Simulation summary

| crystal | symmetry | system | theory | remark | result | measured |
|---|---|---|---|---|---|---|
| BiBa<sub>2</sub>ScO<sub>6</sub> | Cmmm | keeping the ScPb<sub>2</sub>BiO<sub>6</sub> lattice | r²SCAN | - | average distance from each atom to its closest neighbor 2.225 Å; average distance from the Ba site to its 3 nearest neighbors 2.822 Å | - |
| HfTiO4 | I-4m2 | -1.6% biaxial strain in the (001) plane | GGA-PBEsol | - | volume 12.5 Å³/atom | - |
| gallium(II) selenide (GaSe) | - | sheet | GGA-PBE | - | hole eff. mass (directional harmonic avg.) 0.431 m_e | - |
| galena (lead sulphide) | Fm-3m | (001) in-plane biaxial strain of -0.75% | optB86b-vdW | without LO-TO splitting | top zone-centre optical mode 86 cm⁻¹ | unstrained PbS (Fm-3m): highest zone-centre phonon 65 cm⁻¹ (at 300 K) |